First-principles data

| formula | space group | case | measured | theory | remark | result |
|---|---|---|---|---|---|---|
| orthorhombic BAl4NAs4 | Imm2 | - | - | PBEsol | - | E_f -0.14 eV atom⁻¹ |
| In5AlN3As3 | P3m1 | +1.5% shear strain between [0001] and [11-20] | - | r2SCAN | - | theoretical Eg 0.00 eV |
| trigonal In2Al4P3Sb3 | P3m1 | - | - | r2SCAN | - | E_f -0.35 eV atom⁻¹ |
| tetragonal Ca2Cu3AlSn4 | P-4m2 | - | - | r2SCAN | - | density of electronic states g(E) within roughly 0.2 eV on either side of the Fermi level 0.232 states/eV per atom |
| trigonal Ba3SrCo2O9 | P-3m1 | - | - | PET-OMat-S (machine-learned potential) | - | C44 42.90 GPa; isotropic Poisson ratio (VRH) 0.280; longitudinal sound velocity vl (polycrystalline) 4.928 km s⁻¹; polycrystalline shear wave velocity 2.723 km s⁻¹; Debye temperature derived from elastic moduli 366.1 K |
| LaAu2Cd2 | I4/mmm | on the lattice of LaAu2Zn2 | - | r2SCAN | - | mean NN distance 2.756 angstrom; mean distance between the cadmium site and the 8 closest atoms 2.821 angstrom |
| trigonal Ga3Sc4BN8 | P3m1 | - | - | PET-OMat-S (machine-learned potential) | - | E_f -0.95 eV atom⁻¹ |
| monoclinic La6AgAuO12 | C2/m | under biaxial strain of -4.5% in the (001) plane | - | MACE-MPA-0 (machine-learned potential) | - | E_strained − E_unstrained 49.46 meV per atom; average in-plane normal stress (+ tensile, − compressive) -11.32 GPa |
| B2 AgCd | - | under biaxial strain of +1.5% in the (001) plane | unstrained AgCd (Pm-3m): volume 18.46 Å³/atom (diffraction) | SCAN | - | mean atomic volume 18.4 Å^3/atom |
| trigonal ordered Ga0.875Al0.125Te0.375Se0.625 | P3m1 | under biaxial strain of -0.75% in the (0001) plane | - | r2SCAN | - | theoretical Eg 1.05 eV |
| monoclinic SrO6Br2 | C2/c | - | - | PBE0 | - | bulk modulus B0 29 GPa |
| monoclinic Cs2Hg2Te3 | C2/m | - | - | EV93 | - | me* 0.47 m_0 |
| monoclinic AgCuAl4 | C2/m | - | - | HISS | - | theoretical Eg 0.00 eV |
| monoclinic Ga4Al2P3As3 | Pm | uniaxial strain ∥ [100]: +1.2% | - | GFN1-xTB (tight binding) | - | E_strained − E_unstrained 0.864 meV per atom; σ (uniaxial, tension positive) 1.043 GPa |
| SrLiBi | P-6m2 | - | - | r2SCAN | - | E_f -0.90 eV atom⁻¹ |
| In4Al2N3As3 | P3m1 | - | - | r2SCAN | - | mean atomic volume 19.7 Å^3/atom |
| orthorhombic ordered In0.4Al0.6As0.6P0.4 | Imm2 | - | - | HSE06 | - | theoretical Eg 1.91 eV |
| cubic InP | F-43m | +6.75% shear deformation between [001] and [110] | unstrained InP (cubic, F-43m): electron mass 0.08 m_e | r2SCAN | - | me* 0.07 m_0 |
| monoclinic SrCaIrGaO6 | Cm | uniaxial strain ∥ [001]: -1% | - | SevenNet-l3i5 (machine-learned potential) | - | mean atomic volume 12.0 Å^3/atom |
| monoclinic Ti2Ta2Nb2C3 | C2/m | - | - | SevenNet-0 (machine-learned potential) | - | mean atomic volume 13.9 Å^3/atom |
| tetragonal SrAg2AuGa4 | I4/mmm | uniaxial strain ∥ [001]: +1.2% | - | PBEsol | doubtful | E_strained − E_unstrained 0.278 meV per atom |
| tetragonal K2CdTiO4 | I-4 | - | - | MACE-MPA-0+D3(BJ) (machine-learned potential) | without LO-TO splitting | highest-frequency Γ mode without LO–TO splitting 713 cm⁻¹ |
| rhombohedral Pb3SnZnTe5 | R3m | - | - | PBEsol | - | theoretical Eg 0.00 eV |
| orthorhombic MnFe2CoNi2 | Pmmm | - | - | r2SCAN | - | theoretical Eg 0.00 eV |
| CaSb | P63/mmc | +4.5% biaxial strain in the (0001) plane | - | TPSSh | - | average in-plane normal stress (+ tensile, − compressive) 3.312 GPa |
| orthorhombic IrCo3 | Imm2 | - | - | HSE06 | - | theoretical Eg 0.00 eV |
| rhombohedral ZnTiBr6 | R-3 | - | - | HSE06 | - | theoretical min. direct gap 2.286 eV |
| tetragonal TiMnAg6 | P4/mmm | - | - | PBEsol | - | density of electronic states g(E) within roughly 0.2 eV on either side of the Fermi level 0.813 states/eV per atom; DOS spin polarization near EF -1.19 %; maximum local spin moment 4.075 μ_B |
| C22H12O2 | P1 | - | - | HSE06+D3(BJ) | - | me* 1.48 m_0 |
| hexagonal ordered Ta0.5Nb0.5Ir3 | P-6m2 | - | - | TM | - | density of electronic states g(E) within roughly 0.2 eV on either side of the Fermi level 0.333 states/eV per atom |
| rhombohedral MoFeIrSi | R3m | - | - | PET-OMat-S (machine-learned potential) | - | mean atomic volume 13.3 Å^3/atom |
| trigonal Mg3Cd3Se4Te2 | P3m1 | - | - | r2SCAN | - | me* 0.15 m_0 |